First-principles data

We ran EAM (force field) on intermetallic TaWMo2 in Fm-3m and found that its longitudinal sound velocity vl (polycrystalline) is 5.327 km/s, its polycrystalline transverse sound velocity is 2.809 km/s and its Debye temperature from elastic constants is 369.0 K.

When intermetallic TiWTaAl in F-43m (on the lattice of TiWMoAl) is calculated with PET-OMAD-S (machine-learned potential), the lowest optical phonon frequency at Γ (imaginary shown as negative) is 144.2 cm^-1.

When NiCuAl in P3m1 is calculated with EAM (force field) (remark: doubtful: it relaxed to a cell whose proportions differ from the given one's by over 8%), the second-order elastic constant C44 is 20.82 GPa, the ν_VRH is 0.336, the longitudinal sound velocity vl (polycrystalline) is 3.980 km/s, the polycrystalline transverse sound velocity is 1.977 km/s and the Debye temperature from elastic constants is 280.2 K.

When BaGe2 (barium germanide) in P-3m1 is calculated with r2SCAN+D3(BJ), the E_form is -0.62 eV/atom.

When GaAl2As3 (gallium aluminum arsenide) in P3m1 is calculated with DFT-PBEsol (remark: without LO-TO splitting), the highest phonon wavenumber at q = 0 (without LO–TO splitting) is 369 cm^-1.

We ran rev-vdW-DF2 on ZrTa2C3 (zirconium tantalum carbide) in P-3m1 and found that its density of states within about 0.2 eV of the Fermi energy is 0.283 states/eV per atom.

We ran rev-vdW-DF2 on C in R-3m (at 3 GPa) and found that its unit cell dimension a is 2.458 angstrom, its lattice constant c is 19.35 angstrom, its theoretical density is 2.363 g/cc, its average nearest-neighbor distance is 1.419 angstrom, its minimum distance from C to its nearest neighbors is 1.419 angstrom and its maximum first-shell C–neighbour separation r_max is 1.419 angstrom. When C (hexagonal diamond (lonsdaleite, 2H), P63/mmc) at ambient pressure is measured, the density is 3.52 g/cm³ (theoretical density from lattice constants).

When NaCl-type LiI (-1.5% biaxial strain in the (001) plane) is calculated with CHGNet 0.3.0+D3(BJ) (machine-learned potential), the cell volume per atom is 24.7 A^3/atom. Experiment gives unstrained LiI (Fm-3m) a volume of 27.00 Å³/atom (diffraction).

We ran DFT-PBE on L12 TiAl3 in Pm-3m and found that its cell volume per atom is 15.7 A^3/atom.

We ran rev-vdW-DF2 on rocksalt SrTe and found that its theoretical bandgap is 1.65 eV. Experiment gives it a smallest direct gap of 3.6 eV (optical spectroscopy).

When WVC2 in P-4m2 is calculated with DFT-PBEsol, the cell volume per atom is 11.9 A^3/atom.

When WTaNb2C4 (tungsten tantalum niobium carbide) in P4/mmm is calculated with DFT-PBEsol, the theoretical bandgap is 0.00 eV.

We ran DFT-r2SCAN on B1 TiC and found that its cell volume per atom is 10.1 A^3/atom. Measurements on it find a volume of 10.13 Å³/atom (diffraction).

We ran DFT-PBEsol on bcc V and found that its density of states within about 0.2 eV of the Fermi energy is 1.711 states/eV per atom, its ⟨vF⟩ is 4.100 10⁵ m/s, its GH is 35.12 GPa, its E_VRH is 99.48 GPa, its second-order elastic constant C11 is 294.9 GPa and its second-order elastic constant C12 is 149.3 GPa. Experiment gives it a shear modulus of 48 GPa (bcc), a Young's modulus of 131 GPa (bcc, average modulus), a C11 of 228 GPa (single crystal) and a C12 of 119 GPa (single crystal, 300 K).

We ran DFT-PBEsol on intermetallic MgLi2In in Fm-3m and found that its theoretical density is 3.490 g/cc, its average nearest-neighbor distance is 2.870 angstrom, its unit cell dimension a is 6.628 angstrom and its average nearest-neighbor distance at the 8-coordinate Li site is 2.870 angstrom.

When Ca2N (calcium nitride) in R-3m (-1.5% biaxial strain in the (0001) plane) is calculated with revPBE, the cell volume per atom is 23.6 A^3/atom. Experimentally, unstrained Ca2N (R-3m) has a volume of 24.02 Å³/atom (298 K, diffraction).

When Ga2AlAs3 (gallium aluminum arsenide) in I-4m2 (+2.25% uniaxial strain along [100]) is calculated with PET-MAD-S 1.6 (machine-learned potential), the cell volume per atom is 23.1 A^3/atom.

When body-centered cubic Na is calculated with PW91, the cell volume per atom is 36.4 A^3/atom. Measurements on it find a volume of 39.49 Å³/atom (293 K, diffraction).

We ran DFT-PBEsol on half-Heusler NbFeBi and found that its compression modulus is 164 GPa.

When infinite-layer CaCuO2 (+2% biaxial strain in the (100) plane) is calculated with DFT-r2SCAN, the electron-phonon resistivity at 300 K is 7.5 μΩ cm.

When GaAs (gallium arsenide) is calculated with PET-OMAD-S (machine-learned potential) (remark: without LO-TO splitting), the highest phonon wavenumber at q = 0 (without LO–TO splitting) is 256 cm^-1. In the lab, it shows a highest zone-centre phonon of 268.2 cm⁻¹ (far-infrared ellipsometry).

We ran DFT-PBEsol on antifluorite Rb2Se and found that its lowest optical phonon frequency at Γ (imaginary shown as negative) is 77.73 cm^-1.

We ran AM05 on epsilon-HfH2 in I4/mmm (remark: doubtful) and found that its ⟨vF⟩ is 4.999 10⁵ m/s.

We ran DFT-PBEsol on wurtzite ZnS in P63mc and found that its Debye temperature from elastic constants is 352.4 K. In the lab, ZnS (phase not stated) shows a Debye temperature of 315 K.

We ran DFT-PBEsol on α-MoB2 in P6/mmm (remark: without LO-TO splitting) and found that its highest phonon wavenumber at q = 0 (without LO–TO splitting) is 847 cm^-1.

We ran DFT-r2SCAN on fluorite-type PtGa2 in Fm-3m and found that its electron-phonon coupling strength λ is 0.687 and its electron mean free path λ (300 K) is 8.003 nm.

When YScN2 in P3m1 is calculated with PBEsol on HSE06 bands + spin-orbit coupling, the electron mobility averaged over all directions at 300 K is 75.20 cm²/Vs, the electron mobility in the ab plane at 300 K is 66.17 cm²/Vs, the μe,∥c (300 K) is 93.25 cm²/Vs, the directionally averaged hole mobility at 300 K is 113.8 cm²/Vs, the hole drift mobility μp (⊥ c, T = 300 K) is 62.58 cm²/Vs and the hole mobility along the c axis at 300 K is 216.1 cm²/Vs.

When AlB2-type ScB2 in P6/mmm (at 1.5 GPa) is calculated with DFT-PBEsol, the unit cell dimension a is 3.119 angstrom, the lattice constant c is 3.474 angstrom, the theoretical density is 3.777 g/cc, the average nearest-neighbor distance is 2.034 angstrom, the minimum distance from B to its nearest neighbors is 1.801 angstrom and the maximum first-shell B–neighbour separation r_max is 1.801 angstrom. As measured, ScB2 (hexagonal, P6/mmm) at ambient pressure has a = 3.146, c = 3.518 Å and a density of 3.67 g/cm³ (theoretical density).

We ran DFT-PBEsol on rocksalt HfC in Fm-3m (-0.5% biaxial strain in the (110) plane) and found that its theoretical density is 13.04 g/cc, its average nearest-neighbor distance is 2.292 angstrom, its minimum distance from C to its nearest neighbors is 2.292 angstrom, its maximum first-shell C–neighbour separation r_max is 2.301 angstrom and its lattice strain perpendicular to the (110) planes is 0.258 %. When unstrained HfC (cubic, Fm-3m) is measured, the density is 12.76 g/cm³ (theoretical density).

When Mg4Ag4Bi3Sb (magnesium silver bismuth antimonide) in P-43m is calculated with DFT-PBEsol, the compression modulus is 61 GPa.

We ran DFT-PBEsol on wurtzite AlN in P63mc (+3% uniaxial strain along [11-20], other dimensions held) and found that its orientationally averaged effective hole mass (harmonic average) is 0.633 mₑ, its strain energy per atom is 10.55 meV atom⁻¹ and its uniaxial stress (tension positive) is 10.62 GPa.

We ran GW (G0W0 from PBE) on rocksalt CaSe and found that its theoretical bandgap is 3.58 eV. As measured, it has a band gap of 3.85 eV (NaCl type, single crystal, 2 K, indirect, X conduction band to Γ valence band).